Compound  Space group  Case  Method  Average volume per atom [Å^3/atom]  lab value
Ga2InP2As  #44  ε_[100] = -0.8%, uniaxial  GFN1-xTB (tight binding)  24  -
D0a TaNi3  -  -  MACE-MPA-0 (machine-learned potential)  12  volume = 12.34 Å³/atom (diffraction)